When Mo₂WTaN₄ (space group No. 164) (pressurized to 6 GPa) is calculated with HSE06, the density of states within about 0.2 eV of the Fermi level is 0.268 states/eV per atom.
We ran r²SCAN on HfCdAg₂Se₂Te₂ (space group No. 42) and found that its lowest optical phonon at the zone centre (negative if imaginary) is 26.93 cm⁻¹.
When La3Ag (space group P4/mmm) is calculated with PET-OMat-S (machine-learned potential) (remark: without LO-TO splitting), the highest zone-center phonon is 89 cm⁻¹.
When V₂HfCaO₈ (space group No. 119) is calculated with HSE06, the computed band gap is 4.07 eV.
We ran PBEsol on In₂ScAg₃Te₆ (space group No. 5) and found that its hole mass (harmonic mean over directions) is 0.332 m_e, its shear modulus (Hill average) is 10.04 GPa, its Young's modulus (Hill average) is 28.03 GPa, its Poisson's ratio (Hill average) is 0.396 and its longitudinal speed of sound in a polycrystal is 3.187 km/s.
When Al₂CaS₄ (space group No. 166) is calculated with RPA@r2SCAN, the formation energy is -1.67 eV per atom.
We ran LDA on AgCd (space group No. 166) and found that its density of states within about 0.2 eV of the Fermi level is 0.276 states/eV per atom, its Drude plasma energy (mean over directions) is 8.824 eV, its Drude plasma energy (in the basal plane) is 8.782 eV, its Drude plasma energy (along c) is 8.908 eV, its resistivity times mean free path, ρλ (mean over directions) is 9.175 10⁻¹⁶ Ω m² and its resistivity times mean free path, ρλ (in the basal plane) is 9.103 10⁻¹⁶ Ω m².
When SrEuIr4Ge4 (space group Cmmm) is calculated with PBEsol, the lowest optical phonon at the zone centre (negative if imaginary) is 76.53 cm⁻¹.
When PdNO₂Cl₆ (space group No. 65) (pressurized to 1.5 GPa) is calculated with rVV10 (remark: without LO-TO splitting), the highest zone-center phonon is 2235 cm⁻¹.
When ScLaSi2 (space group Amm2) is calculated with HSE12, the lowest optical phonon at the zone centre (negative if imaginary) is 162.2 cm⁻¹.
When Ga₃PdSr₂ (space group No. 187) is calculated with PBEsol, the phonon-limited resistivity at 300 K is 30.2 μΩ cm.
When Sc2TeS (space group R3m) (+1% biaxial strain in the (11-20) plane) is calculated with vdW-DF, the mean Fermi velocity is 2.409 10⁵ m/s, the energy relative to the unstrained cell is 2.079 meV/atom and the mean in-plane stress, positive in tension is 1.455 GPa.
We ran OFR2 on Mn₅Si (space group No. 65) (pressurized to 8 GPa) and found that its density of states within about 0.2 eV of the Fermi level is 1.083 states/eV per atom, its spin polarisation near the Fermi level is 35.66 % and its largest spin moment on one atom is 2.158 μB.
We ran r2SCAN+D3(BJ) on SnMgO₃ (space group No. 11) (+1.5% equibiaxial strain in (001)) and found that its lattice constant a is 5.779 Å, its lattice constant b is 3.281 Å, its lattice constant c is 7.749 Å, its density is 4.595 g/cm³, its mean distance to the nearest neighbour is 1.970 Å and its shortest distance from O to its first shell of neighbours is 1.943 Å.
We ran HSE06 on Cr₂Ta₃ (space group No. 139) (at the lattice parameters of Ta₃Mo₂) and found that its lowest optical phonon at the zone centre (negative if imaginary) is -57.60 cm⁻¹.
When Ru4Al9In3 (space group P2/m) is calculated with PET-OMAD-S (machine-learned potential), the formation energy is -0.35 eV per atom.
We ran r²SCAN on TiSnGe2O8 (space group Imm2) and found that its electron effective mass is 0.77 electron masses.
We ran r²SCAN on GaCu₂Pd (space group No. 123) and found that its density is 9.678 g/cm³, its mean distance to the nearest neighbour is 2.608 Å, its lattice constant a is 3.688 Å and its mean distance from the Pd site to its 12 nearest neighbours is 2.640 Å.
We ran r2SCAN+D3(BJ) on ZrHfS₃Se (space group No. 8) and found that its formation energy is -1.80 eV per atom.
When FeCr₃Mo₂ (space group No. 166) (uniaxially strained by -3% along [112̄0]) is calculated with PET-OMat-S (machine-learned potential) (remark: without LO-TO splitting), the highest zone-center phonon is 384 cm⁻¹.
We ran r²SCAN on L12 AlTi₃ (space group No. 221) and found that its density is 4.291 g/cm³, its mean distance to the nearest neighbour is 2.858 Å, its lattice constant a is 4.041 Å and its shortest distance from Al to another atom is 2.858 Å. Experiment gives AlTi3 (D0_19, P63/mmc) a density of 4.1 g/cm³.
We ran PBEsol on Heusler InCu₂Zr (pressurized to 8 GPa) and found that its volume is 15.1 Å³ per atom. In experiments on InCu2Zr (Fm-3m) at ambient pressure, the volume is 16.15 Å³/atom (diffraction).
We ran HISS on NiAsTe (space group No. 31) and found that its volume is 18.9 Å³ per atom.
When MnB₂ (space group No. 194) is calculated with r²SCAN (remark: without LO-TO splitting), the highest zone-center phonon is 982 cm⁻¹.